Calculated properties

| Crystal | Symmetry | System | Functional | Remark | Result | measured |
|---|---|---|---|---|---|---|
| Ba4SiSn8TlZn6 | I-42m, no. 121 | - | r²SCAN | doubtful: the k-mesh, or the interpolation on it, may be too coarse | lattice parameter a 6.947 angstrom; cell parameter along the c axis 22.05 angstrom | - |
| Fe2O10TiY4 | I4/mmm, no. 139 | - | PBE+U | - | lattice parameter a 3.889 angstrom; cell parameter along the c axis 27.33 angstrom | - |
| Mn2CoSi3 | Cmmm | +1.5% uniaxial strain along [100] | r²SCAN | - | lattice parameter a 5.008 angstrom; lattice parameter b 8.243 angstrom; cell parameter along the c axis 3.930 angstrom; density ρ 5.181 g/cc; average nearest-neighbor distance 2.413 angstrom; minimum distance from Co to its nearest neighbors 2.411 angstrom | - |
| CoGa5U | P4/mmm, no. 123 | - | r²SCAN | - | lattice parameter a 4.202 angstrom; cell parameter along the c axis 6.628 angstrom; density ρ 9.160 g/cc; average nearest-neighbor distance 2.592 angstrom | a = 4.236, c = 6.728 Å (HoCoGa5 type, diffraction), density 8.88 g/cm³ (HoGa5Co type, single crystal, X-ray density, X-ray diffraction) |
| MnPt2Co3 | C2/m | +0.75% uniaxial strain along [010] | GGA-PBEsol | - | lattice parameter a 8.213 angstrom; lattice parameter b 3.694 angstrom; cell parameter along the c axis 5.183 angstrom; density ρ 13.87 g/cc; average nearest-neighbor distance 2.566 angstrom; minimum distance from Mn to its nearest neighbors 2.558 angstrom | - |
| C4S6 | P21/c | -3% biaxial strain in the (010) plane | HSE06+D3 | - | lattice parameter a 5.792 angstrom; lattice parameter b 6.971 angstrom; cell parameter along the c axis 10.43 angstrom; density ρ 1.984 g/cc; average nearest-neighbor distance 1.615 angstrom; minimum distance from S to its nearest neighbors 1.641 angstrom | C4S6 (P21/c): a = 5.805 Å (293 K, X-ray diffraction, on the paper's own axes) |
| AlCu2Ti | P63/mmc, no. 194 | - | r²SCAN | - | lattice parameter a 4.108 angstrom; cell parameter along the c axis 7.596 angstrom; density ρ 6.041 g/cc; average nearest-neighbor distance 2.485 angstrom | - |
| CaAg2Sn2 | I4/mmm | - | GGA-PBEsol | - | lattice parameter a 4.497 angstrom; cell parameter along the c axis 11.74 angstrom; density ρ 6.896 g/cc; average nearest-neighbor distance 2.882 angstrom | - |